How well do first-principles methods describe C11H8O4 (P-1)?

Volume
- calculated, r2SCAN+rVV10: 9.44 Å³/atom
- measured: 10.00 Å³/atom (173 K, diffraction)